Computed values

We ran GGA-PBEsol on CsCl-type ZnRh and found that its cell volume per atom is 13.1 A^3/atom.
When Bi2BaLi4 in C2/m is calculated with GGA-PBEsol, the cell volume per atom is 25.2 A^3/atom.
When AuNbSe2 in P63/mmc is calculated with PET-OMAD-S (machine-learned potential), the cell volume per atom is 20.5 A^3/atom.
We ran rev-vdW-DF2 on ScSb3Se4S2 in Pm and found that its cell volume per atom is 25.7 A^3/atom.
When Ni4La6N6SbP3 in Amm2 is calculated with PET-OMat-S (machine-learned potential), the cell volume per atom is 16.4 A^3/atom.
When Ba2CuAgF12 in C2/m is calculated with SevenNet-l3i5 (machine-learned potential) (remark: doubtful), the cell volume per atom is 14.9 A^3/atom.
When ordered Cd0.8Zn0.2Te in I-4 is calculated with GGA-PBEsol, the cell volume per atom is 32.8 A^3/atom.
We ran GGA-PBEsol on Pd2Ni2PtLa in Cmmm and found that its cell volume per atom is 16.4 A^3/atom.
When MgCs2Br2Cl2 in I4/mmm is calculated with MACE-MPA-0+D3(BJ) (machine-learned potential), the cell volume per atom is 33.3 A^3/atom.
We ran HSE on In2Ag3Au4 in C2/m and found that its cell volume per atom is 18.4 A^3/atom.
When GaHg2CuTe3S in Cm is calculated with GGA-PBEsol, the cell volume per atom is 28.1 A^3/atom.
When ZnLa2Ca in P4mm is calculated with GGA-PBEsol, the cell volume per atom is 30.0 A^3/atom.
When InCdPSe in R3m is calculated with GGA-PBEsol, the cell volume per atom is 26.7 A^3/atom.
We ran GGA-PBEsol on NbTa2Si2 in P4/mbm and found that its cell volume per atom is 15.5 A^3/atom.
When Sr4TeSeH4 in P2/m is calculated with HSE, the cell volume per atom is 21.5 A^3/atom.
When MoZr2Ge2 in P4/mbm is calculated with PET-OMat-S (machine-learned potential), the cell volume per atom is 18.0 A^3/atom.
We ran PET-OMat-S (machine-learned potential) on USbBi in P4/nmm and found that its cell volume per atom is 28.7 A^3/atom.
When SrRa2Po3 in P-3m1 is calculated with PET-MAD-S 1.6 (machine-learned potential), the cell volume per atom is 46.0 A^3/atom.
When Sn2Mn3 in R-3m is calculated with r²SCAN (remark: not the ground state; doubtful), the cell volume per atom is 19.1 A^3/atom.
When YNbSi in I4/mmm is calculated with PET-OMat-S (machine-learned potential), the cell volume per atom is 20.7 A^3/atom.
As measured, BaS3 (P21212) has a volume of 24.16 Å³/atom (diffraction). When BaS3 in Aea2 is calculated with r2SCAN+D4, the cell volume per atom is 28.1 A^3/atom.
We ran PET-OMat-S (machine-learned potential) on Ti3Zr3Ge2Si in P-62m and found that its cell volume per atom is 18.1 A^3/atom.
When Ga2Ru2Ca3Sr in Cm is calculated with HSE, the cell volume per atom is 29.9 A^3/atom.
When Sr2ZnO3 in Immm is calculated with MACE-MPA-0 (machine-learned potential), the cell volume per atom is 15.3 A^3/atom.
When SnBe4Li8Ge3 in P-43m is calculated with r²SCAN, the cell volume per atom is 12.8 A^3/atom.
We ran r²SCAN on ordered Cd0.2Zn0.8Te in Cm and found that its cell volume per atom is 29.8 A^3/atom.
We ran GGA-PBEsol on Li3PS4 in I-42m and found that its cell volume per atom is 19.1 A^3/atom.
When Ga3IrLa in Fmm2 is calculated with GGA-PBEsol, the cell volume per atom is 19.4 A^3/atom.
When Bi6SbAs3Se4 in P1 is calculated with r²SCAN (remark: doubtful: this method may have relaxed the cell to another structure than the given one), the cell volume per atom is 30.5 A^3/atom.
We ran r²SCAN on Bi2HgCaBa in Cmc21 and found that its cell volume per atom is 35.0 A^3/atom.
When In2MgSe4 in I-42m is calculated with r²SCAN, the cell volume per atom is 28.7 A^3/atom.
When Rh4MgSe8 in F-43m is calculated with GGA-PBEsol, the cell volume per atom is 21.8 A^3/atom.